Cr3MgNa4O12 (Cc); r2SCAN meta-GGA; enthalpy of formation: -2.13 eV/atom
PtCsI5 (C2/m); r²SCAN+rVV10; net magnetic moment μ: 0.00 μB/atom
TcW2SbSe5 (Cm); optB86b-vdW; cell volume per atom: 21.1 Å3/atom
HgK4As2 (R-3m); r²SCAN with spin-orbit coupling; E_inv (r2SCAN, negative for inverted bands): 1.13 eV
CsHBrCl (Ima2); r²SCAN+rVV10; enthalpy of formation: -1.36 eV/atom
potassium chlorate(V) (R3m); HSE06 hybrid DFT; cell volume per atom: 17.5 Å3/atom [measured: KClO3 (P21/m): volume = 17.05 Å³/atom (diffraction)]
K2NaBF6 (I-42m); r2SCAN meta-GGA; pressure coefficient dν/dP of the highest optical mode at Γ: 4.15 cm⁻¹ per GPa; Grüneisen parameter γ of the highest Γ-point mode: 0.12; Raman pressure coefficient ∂ω/∂p (highest-frequency Raman line): 4.15 cm⁻¹ per GPa; minimum Grüneisen parameter of zone-center modes above 50 cm⁻¹: 0.12; bulk modulus K under hydrostatic loading: 31 GPa; maximum phonon frequency ω_max at the Gamma point (no NAC): 1069 cm^-1
LaAgSi (P-6m2); r2SCAN meta-GGA; enthalpy of formation: -0.58 eV/atom
WSrO3 (Pm-3m); DFT (PBEsol); net magnetic moment μ: 0.00 μB/atom
La2SiO4Te (Pbcm); r2SCAN meta-GGA; electron density-of-states effective mass: 5.04 m_0; electron effective mass in the lightest direction: 4.70 m_0; electron effective mass in the heaviest direction: 5.23 m_0; energy separation to the next conduction band at the CBM: 0.14 eV; hole DOS mass: 1.91 m_0; lowest hole effective mass in any crystal direction: 0.37 m_0
Bi4Ni3La2 (P4mm); r²SCAN with spin-orbit coupling; r2SCAN mean spin splitting at EF: 85 meV
NbNaS2 (P63/mmc); HSE06 hybrid DFT; theoretical minimum vertical gap between the valence and conduction bands: 1.77 eV
Pt3Sb (I4/mmm); r2SCAN meta-GGA; cell volume per atom: 16.9 Å3/atom
mercury(II) chromate (C2/c); r²SCAN+rVV10; net magnetic moment μ: 0.00 μB/atom
ScAlO3 (R-3), temperature: 300; Boltzmann equation in PET-MAD (on a structure that the potential relaxed and DFT didn't); MLIP-BTE ⟨κ_lat⟩ at room temperature: 15.00 W/m-K; lattice contribution to the thermal conductivity at room temperature, maximum over all directions (Boltzmann transport, machine-learnt potential): 15.50 W/m-K; lowest principal lattice thermal conductivity (LTC) at room temperature from a phonon BTE calculation with a machine learning potential (MLP): 14.7 W/m-K; max/min LTC anisotropy at room temperature (MLIP-BTE): 1.05; isotopically pure mean κL at room temperature (MLIP, BTE): 15.00 W/m-K; mode-averaged relative phonon linewidth ⟨Γ/ω⟩ (MLFF + BTE, 300 K): 1.4 %
ZnAgCsTe2 (Cmme); r²SCAN+rVV10; theoretical minimum vertical gap between the valence and conduction bands: 2.15 eV